- orthorhombic Mo6WNb3 (No. 38): optB86b-vdW (remark: doubtful: it includes the strain energy of another functional's geometry) ΔE_mix vs. I4/mmm W2Mo3 and I4/mmm Nb2Mo3 -13.29 meV atom⁻¹
- cubic Ga4As3Bi (No. 215): hybrid DFT (HSE06) (remark: without LO-TO splitting) highest-frequency Γ mode without LO–TO splitting 248 cm⁻¹
- ZrCoBi (F-43m), +2% uniaxial strain along [110]: AM05 E_strained − E_unstrained 3.757 meV atom⁻¹, uniaxial stress (+ tensile, − compressive) 3.164 GPa
- monoclinic GaCl2Br (No. 12), at 3 GPa: HSE06+D3 mean atomic volume 26.0 Å^3/atom
- ilmenite-type calcium stannate: MACE-MPA-0 (machine-learned potential) mean atomic volume 13.9 Å^3/atom [experiment: volume = 13.29 Å³/atom (diffraction)]
- tetragonal Ru3Zr2Hf (No. 123), -3% uniaxial strain along [001]: DFT (r2SCAN) mean atomic volume 16.9 Å^3/atom
- rhombohedral ordered Hg0.8Cd0.2S (No. 160): Stillinger-Weber (force field) (remark: without LO-TO splitting) highest-frequency Γ mode without LO–TO splitting 368 cm⁻¹
- BaPdNiGa (R3m): DFT (r2SCAN) DOS within ~0.2 eV of E_F 0.502 states/eV per atom, mean Fermi speed 4.466 10⁵ m/s, isotropically averaged Drude plasma energy 4.214 eV, basal-plane Drude plasma energy ħω_p 4.980 eV, ρ × λ (directional average) 14.95 10⁻¹⁶ Ω m², in-plane ρ_0 × λ (⊥ c) 10.97 10⁻¹⁶ Ω m²
- K2NiF4-type Rb2MgF4 (I4/mmm), +3% uniaxial strain along [100], other dimensions held: HSE06+BSE E_b (lowest direct exciton) 1.579 eV, lowest bright exciton energy 6.857 eV, refractive index at λ = 589 nm from the Bethe–Salpeter equation 1.498
- tetragonal ordered GeSe0.25Te0.75 (No. 123): DFT (r2SCAN) mean atomic volume 25.7 Å^3/atom
- kesterite copper zinc germanium sulfide (No. 82), +1% biaxial strain in the (100) plane: DFT (r2SCAN) E_strained − E_unstrained 1.176 meV atom⁻¹, average in-plane stress (σ_xx + σ_yy)/2 (tensile > 0) 1.006 GPa
- ZrWCoSi2 (I-4m2), +3% biaxial strain in the (110) plane: DFT (PBEsol) lowest zone-centre optic mode frequency (negative when imaginary) 96.68 cm⁻¹
- trigonal Ag2YMgSi2 (No. 164): DFT (r2SCAN) DOS within ~0.2 eV of E_F 0.311 states/eV per atom, isotropically averaged Drude plasma energy 5.118 eV, basal-plane Drude plasma energy ħω_p 4.781 eV, bare c-axis plasma frequency ω_p,c 5.732 eV, ρ × λ (directional average) 15.51 10⁻¹⁶ Ω m², in-plane ρ_0 × λ (⊥ c) 17.80 10⁻¹⁶ Ω m²
- orthorhombic TaZr3N4 (No. 25): DFT (PBEsol) mean atomic volume 11.4 Å^3/atom
- tetragonal HgNa2Se2 (No. 139), -1.6% biaxial strain in the (001) plane: DFT (PBEsol) E_strained − E_unstrained 2.503 meV atom⁻¹, average in-plane stress (σ_xx + σ_yy)/2 (tensile > 0) -0.897 GPa
- hexagonal Au3Nb4 (No. 191): DFT (r2SCAN) lowest zone-centre optic mode frequency (negative when imaginary) 22.00 cm⁻¹
- hexagonal V2NSb (No. 194): MS-PBEl DOS within ~0.2 eV of E_F 1.048 states/eV per atom
- rhombohedral SnGa2I6 (No. 146): PBEsol+D3(BJ) bulk modulus 23 GPa
- orthorhombic ordered Mg0.6Zn0.4O (No. 71): PET-OMAD-S (machine-learned potential) isotropic average of the lattice thermal conductivity tensor at 300 K 9.604 W m⁻¹ K⁻¹, average lattice thermal conductivity of the isotopically pure crystal at 300 K 9.788 W m⁻¹ K⁻¹
- rhombohedral Ge9C (No. 160), on the lattice of Si9C: HISS calculated VBM–CBM gap 0.00 eV
- trigonal SnPb2S2Te (No. 164), -1.2% uniaxial strain along [0001]: PET-OMAD-S (machine-learned potential) E_strained − E_unstrained 0.487 meV atom⁻¹, uniaxial stress (+ tensile, − compressive) -0.444 GPa
- tetragonal ordered Pd2Ge0.5Si0.5 (No. 123): DFT (r2SCAN) ρ_0λ along c 6.873 10⁻¹⁶ Ω m²
- orthorhombic Pt2YLa (No. 38): DFT (PBEsol) bulk modulus 103 GPa
- orthorhombic Fe2Rb3CsO4 (No. 38): SevenNet-l3i5 (machine-learned potential) isotropic shear modulus μ (Hill approximation) 11.29 GPa, modulus of elasticity (Hill average) 28.97 GPa, ν (Hill average) 0.283, polycrystalline longitudinal sound velocity 3.179 km/s, S-wave velocity of the polycrystalline material 1.749 km/s, Debye temperature derived from elastic moduli 197.4 K